DFT results

Task: estimate the r²SCAN+rVV10 result for BiTe (Fm-3m).
Answer: mean atomic volume 33.3 Å^3/atom
Experimentally, BiTe (Fm-3m) has a volume of 33.85 Å³/atom (diffraction).